Computed values

compound	space group	measured	functional	result
C14H26MnO20S2	P-1	-	HSE	computed E_g^dir 3.67 eV
MnPdGe	Pnma	MnPdGe (P-62m): volume = 15.17 Å³/atom (diffraction)	r²SCAN	average volume per atom 15.5 Å³/atom
La3Zn2Ga3	Cmcm	-	r²SCAN	principal EFG component V_zz at the Zn site 2.54 ×10²¹ V/m²; Zn quadrupolar asymmetry parameter η_Q 0.12; absolute value of eQV_zz/h at the zinc nucleus 7.50 MHz; highest ν_NQR(Zn) 2.24 MHz
BiSc2WO8	Cmmm	-	r²SCAN	principal EFG component V_zz at the Bi site -40.6 ×10²¹ V/m²; Bi quadrupolar asymmetry parameter η_Q 0.46; absolute value of eQV_zz/h at the bismuth nucleus 415 MHz; highest ν_NQR(Bi) 67.9 MHz; principal EFG component V_zz at the Sc site -3.04 ×10²¹ V/m²; Sc quadrupolar asymmetry parameter η_Q 0.34
Ag6CoF12	P-1	-	r²SCAN+U	C11 88.1 GPa; C12 59.8 GPa; C13 60.9 GPa; C22 88.2 GPa; C23 63.9 GPa; C33 92.5 GPa
UFeAs	C2/m	-	r²SCAN	average volume per atom 18.3 Å³/atom
Pd3Pt2Cu4	C2/m	-	r²SCAN	ħω_p 4.67 eV; r.m.s. Fermi speed 4.46 ×10⁵ m/s; resistivity–mean free path product (ρλ) 12.0 ×10⁻¹⁶ Ω m²; ω_p,min 4.15 eV; ħω_p (max) 5.06 eV; ρλ product along the best axis 10.7 ×10⁻¹⁶ Ω m²
PmP3O9	Cc	-	r²SCAN	electron effective mass m* 0.57 m_e
K2VBr5	C2	-	r²SCAN+U+rVV10	E_f -1.46 eV atom⁻¹
ScHf2Ni3	P4/mmm	-	r²SCAN	computed energy gap 0.00 eV
Pd2CuAu2	C2/m	-	r²SCAN	average volume per atom 15.3 Å³/atom
C21H16ClNO	P-1	-	r²SCAN+rVV10 shifted to the HSE06 gap	n(0) 1.86; high-frequency dielectric constant ε_∞ 3.47; index of refraction n for 589 nm light 1.96; double refraction at long wavelengths 0.332; optical anisotropy Δn (589 nm) 0.453; Abbe value 10